vdW-DF-cx predicts that NaGaH4 (F-43m, cubic) has a formation energy per atom of -0.10 eV atom⁻¹. AM05 gives Nb2Ag (I4/mmm, tetragonal) a formation energy per atom of 0.12 eV atom⁻¹. BEEF-vdW predicts that Tl2Pb2S3 (C2/m) (-1% biaxial strain in the (001) plane) has a volume of 31.3 Å^3/atom. LDA gives Ba2SeH2 (I4/mmm, tetragonal) an average electron effective mass of 0.47 m_0. LC-ωPBE+SOC predicts that CaWS4 (I4_1/a, tetragonal) has a calculated band gap of 6.32 eV. r2SCAN-L predicts that Nb2PtAl3 (P3m1) has a volume of 16.5 Å^3/atom. When unstrained TiO2 (Pbca) is measured, the volume is 10.72 Å³/atom (diffraction). GFN1-xTB (tight binding) predicts that brookite (TiO2) (+1.6% uniaxial strain along [001]) has a volume of 9.7 Å^3/atom. r²SCAN predicts that Ti2InN (R-3m, rhombohedral) has a volume of 14.3 Å^3/atom. PET-OMat-S (machine-learned potential) predicts that Co2NiGe3 (C2/m, monoclinic) has a formation energy per atom of -0.06 eV atom⁻¹. When AgInS2 (I-42d) is measured, the volume is 24.16 Å³/atom (diffraction). r²SCAN predicts that chalcopyrite AgInS2 (I-42d) has a volume of 24.6 Å^3/atom. DD-r2SCANH gives Zn4SiGeO8 (F-43m, cubic) a calculated band gap of 5.18 eV. HSE06 predicts that NbAu2 (P6/mmm, hexagonal) (at 12 GPa) has a lowest q = 0 optical phonon frequency ν_opt (minus sign if imaginary) of 56.24 1/cm. PBEsol predicts that Be2SeTe (I-42d) has a bulk modulus of 69 GPa. HSE06 gives Al2BP2As (P3m1, trigonal) (-1.5% biaxial strain in the (10-10) plane) a calculated smallest direct gap of 2.017 eV. MGGAC gives Pd3Se2 (R32, rhombohedral) (at 10 GPa) a near-Fermi-level density of states (DOS, window half-width ≈ 0.2 eV) of 0.341 states/eV per atom. HSE06 gives LaInAl3 (I4mm, tetragonal) a volume of 22.6 Å^3/atom. PBEsol+SOC predicts that Mg4Sc4CoNi (Cmmm, orthorhombic) has a magnetization M of 0.03 μ_B/atom. r²SCAN gives Ga2AlAs3 (I-4m2, tetragonal) a calculated smallest direct gap of 1.372 eV. r²SCAN predicts that Ir3Cu (R-3m, rhombohedral) has a C13 of 174.6 GPa, a C33 of 526.8 GPa, a C44 of 126.9 GPa, a Hill-averaged Poisson ratio of 0.274, an isotropic aggregate VP of 5.226 km s⁻¹ and a S-wave velocity of the polycrystalline material of 2.916 km s⁻¹. r2SCAN+D3(BJ)-ATM gives PdPtGe (P6_3mc, hexagonal) a near-Fermi-level density of states (DOS, window half-width ≈ 0.2 eV) of 0.310 states/eV per atom. rMS-RPBEl gives Fr2BaCl4 (I4/mmm, tetragonal) a volume of 49.7 Å^3/atom. PBEsol gives KNa2TlBr3Cl (Pm, monoclinic) (remark: doubtful) a hole eff. mass (directional harmonic avg.) of 1.600 m_0. HSE06 gives AgInGa4Te4Se4 (P-42m, tetragonal) a max. Γ phonon freq. (computed cell) of 262.6 1/cm. PBEsol gives Al3GaO4 (P1) a formation energy per atom of -2.21 eV atom⁻¹.